First-principles data

B1WC gives a neutral La vacancy defect (next to 6 Se) in ordered La₂S₀.₅Se₂.₅ (space group Immm) (30-site supercell) a computed maximum bandgap in the neighbourhood of the Fermi energy of 1.013 eV and a computed energy gap between occupied and unoccupied states of 0.000 eV.

r2SCAN predicts that a neutral Se vacancy defect (next to 3 Cd and 1 Hg) in Cd₅HgS₃Se₃ (space group P3m1) (48-site supercell) has a computed maximum bandgap in the neighbourhood of the Fermi energy of 0.828 eV and a computed energy gap between occupied and unoccupied states of 0.828 eV.

r²SCAN0 predicts that AgCd2GaSe4 (space group Cm) has a computed maximum bandgap in the neighbourhood of the Fermi energy of 1.528 eV and a computed energy gap between occupied and unoccupied states of 1.528 eV. Measurements on AgCd2GaSe4 (phase not stated) find a band gap of 1.74 eV (77 K, approximate value).

r2SCAN gives In substituting for Ge in Sr2ZrGeO6 (space group Fm-3m) (1 in 4) (remark: doubtful: the cell's symmetry or starting geometry may have kept it from a lower structure) a computed maximum bandgap in the neighbourhood of the Fermi energy of 4.644 eV and a computed energy gap between occupied and unoccupied states of 0.000 eV.

r²SCANh gives Mo at the Si position in disilicon dinitride oxide (space group Cmc2₁) (1/24 substitution) a computed maximum bandgap in the neighbourhood of the Fermi energy of 2.912 eV, a computed energy gap between occupied and unoccupied states of 2.912 eV, a cell spin magnetic moment of 2 μ_B and a max. atomic spin moment ms of 1.071 μ_B.

HSE06 gives a neutral P vacancy defect (site 1 of 2) in Ga₅AlP₂As₄ (space group P3m1) (36-site supercell) (remark: doubtful) a computed maximum bandgap in the neighbourhood of the Fermi energy of 0.358 eV and a cell spin magnetic moment of 1 μ_B.

HSE06+D3(BJ) predicts that ordered SnS₁.₈Se₀.₂ (space group P3m1) has a computed maximum bandgap in the neighbourhood of the Fermi energy of 1.592 eV and a computed energy gap between occupied and unoccupied states of 1.592 eV.

HSE06 gives Mg2Zn3SSe4 (space group Imm2) a computed maximum bandgap in the neighbourhood of the Fermi energy of 2.797 eV and a computed energy gap between occupied and unoccupied states of 2.797 eV.

LDA predicts that a neutral Ge vacancy defect (site 2 of 2) in a sheet of germanium diarsenide (48-site supercell) has a computed maximum bandgap in the neighbourhood of the Fermi energy of 0.793 eV and a computed energy gap between occupied and unoccupied states of 0.178 eV.

HSE06 predicts that a neutral Pt vacancy defect in K₂PtTe₂ (potassium platinum telluride) (space group C2/m) (35-site supercell) has a computed maximum bandgap in the neighbourhood of the Fermi energy of 1.031 eV and a computed energy gap between occupied and unoccupied states of 0.362 eV.

PBEsol predicts that B at the Zn position in LiNbO3-type zinc metastannate (1/8 substitution) has a computed maximum bandgap in the neighbourhood of the Fermi energy of 1.027 eV and a computed energy gap between occupied and unoccupied states of 0.000 eV. Experiment gives undoped ZnSnO3 (R3c) a band gap of 3.4 eV.

HSE06 gives Cd at the Zn position in ZnAu₂F₈ (zinc gold fluoride) (space group P2₁/c) (1/4 substitution) a computed maximum bandgap in the neighbourhood of the Fermi energy of 4.132 eV and a computed energy gap between occupied and unoccupied states of 4.132 eV.

r²SCAN+rVV10 gives S at the Se position in magnesium selenate (space group I4̄) (1/8 substitution) a computed maximum bandgap in the neighbourhood of the Fermi energy of 4.764 eV and a computed energy gap between occupied and unoccupied states of 4.764 eV.

vdW-DF2 gives AgGaSnS4 (space group I-4) a computed maximum bandgap in the neighbourhood of the Fermi energy of 1.568 eV and a computed energy gap between occupied and unoccupied states of 1.568 eV.

DD-RSH-CAM gives Zr3Pt4Sb4 (space group I-42m) a computed maximum bandgap in the neighbourhood of the Fermi energy of 1.246 eV and a computed energy gap between occupied and unoccupied states of 1.246 eV.

HSE06 predicts that Ti at the Si position (site 1 of 2) in 4H-silicon carbide (space group P6₃mc) (2.78% Ti doping) has a computed maximum bandgap in the neighbourhood of the Fermi energy of 3.063 eV and a computed energy gap between occupied and unoccupied states of 3.063 eV. Experimentally, undoped SiC (4H, P63mc) has a band gap of 3.23 eV (300 K).

vdW-DF-cx gives neutral Zn on the Mg site (next to 4 S) in Mg₃Zn₃S₅Se (space group Cm) (36-site supercell) a computed maximum bandgap in the neighbourhood of the Fermi energy of 2.352 eV and a computed energy gap between occupied and unoccupied states of 2.352 eV.

SCAN+rVV10 predicts that W substituting for Te in alpha-TeO2 (space group P41212) (1 in 8) has a computed maximum bandgap in the neighbourhood of the Fermi energy of 1.395 eV and a computed energy gap between occupied and unoccupied states of 0.330 eV. When undoped TeO2 (α, P41212) is measured, the optical gap is 3.75 eV.

HSE06 predicts that Pb at the Ge position in CaB₂GeO₆ (space group R3̄) (1/4 substitution) has a computed maximum bandgap in the neighbourhood of the Fermi energy of 4.840 eV and a computed energy gap between occupied and unoccupied states of 4.840 eV.

DD-r²SCANH gives Sb substituting for Te in NaInSeTe (space group Cc) (1 in 8) (remark: doubtful) a computed maximum bandgap in the neighbourhood of the Fermi energy of 1.801 eV.

r²SCAN+D3(BJ)-ATM gives Zn at the Tl position in Ra₂TlTaO₆ (radium thallium tantalum oxide) (space group Fm3̄m) (1/4 substitution) a computed maximum bandgap in the neighbourhood of the Fermi energy of 2.649 eV and a computed energy gap between occupied and unoccupied states of 0.000 eV.

PBEsol gives YLuTa₂O₈ (yttrium lutetium tantalum oxide) (space group C2) a computed maximum bandgap in the neighbourhood of the Fermi energy of 3.925 eV and a computed energy gap between occupied and unoccupied states of 3.925 eV.

r²SCAN+rVV10 predicts that a neutral S self-interstitial in ordered In₀.₅Ga₀.₅S₀.₂₅Se₀.₇₅ (space group P3m1) (48-site supercell) has a computed maximum bandgap in the neighbourhood of the Fermi energy of 1.168 eV and a computed energy gap between occupied and unoccupied states of 1.168 eV.

HSE06 predicts that Y7AuO12 (space group P1) (close pair) has a computed maximum bandgap in the neighbourhood of the Fermi energy of 3.362 eV and a computed energy gap between occupied and unoccupied states of 3.362 eV.

WC gives a neutral As vacancy defect in ordered Ga₀.₂₅Al₀.₇₅P₀.₇₅As₀.₂₅ (space group Pm) (32-site supercell) (remark: doubtful) a computed maximum bandgap in the neighbourhood of the Fermi energy of 0.760 eV.

r²SCAN-L predicts that Si substituting for Sb (site 3 of 4) in In5Al2Sb7 (space group Imm2) (1 in 14) has a computed maximum bandgap in the neighbourhood of the Fermi energy of 0.377 eV and a computed energy gap between occupied and unoccupied states of 0.000 eV.

r²SCANh predicts that Te substituting for Cl (site 2 of 2) in Fr2AsCl5 (space group I4mm) (1 in 20) has a computed maximum bandgap in the neighbourhood of the Fermi energy of 2.099 eV, a computed energy gap between occupied and unoccupied states of 1.448 eV, a cell spin magnetic moment of 1 μ_B and a max. atomic spin moment ms of 0.507 μ_B.

HSEsol gives Na at the Ca position (4-fold site) in Ca₃SnF₂ (calcium tin fluoride) (space group Cmcm) (1/12 substitution) a computed maximum bandgap in the neighbourhood of the Fermi energy of 1.265 eV, a computed energy gap between occupied and unoccupied states of 0.000 eV, a cell spin magnetic moment of 1 μ_B and a max. atomic spin moment ms of 0.194 μ_B.

DD-r²SCANH predicts that Br substituting for O (site 3 of 3) in beta-Li3PO4 (space group Pmn21) (1 in 16) (remark: doubtful) has a computed maximum bandgap in the neighbourhood of the Fermi energy of 4.670 eV. In experiments on undoped Li3PO4 (Pnma), the optical gap is 8.37 eV (single crystal, 78 K, optical absorption edge at K = 100 cm-1).

DSH predicts that C substituting for O (site 1 of 5) in CaGe2O5 (space group P-1) (1 in 20) has a computed maximum bandgap in the neighbourhood of the Fermi energy of 4.710 eV, a computed energy gap between occupied and unoccupied states of 4.710 eV, a cell spin magnetic moment of 2 μ_B and a max. atomic spin moment ms of 1.149 μ_B.

Hartree-Fock gives Ir at the In position in indium(III) sulfide (space group R3̄c) (1/12 substitution) a computed maximum bandgap in the neighbourhood of the Fermi energy of 8.029 eV and a computed energy gap between occupied and unoccupied states of 8.029 eV. Measurements on undoped In2S3 (β, I41/amd) find a band gap of 2.0 eV (direct).

PBEsol0 predicts that Si substituting for Zn in ZnWO4 (space group P2/c) (1 in 4) has a computed maximum bandgap in the neighbourhood of the Fermi energy of 2.817 eV, a computed energy gap between occupied and unoccupied states of 1.985 eV, a cell spin magnetic moment of 2 μ_B and a max. atomic spin moment ms of 0.464 μ_B.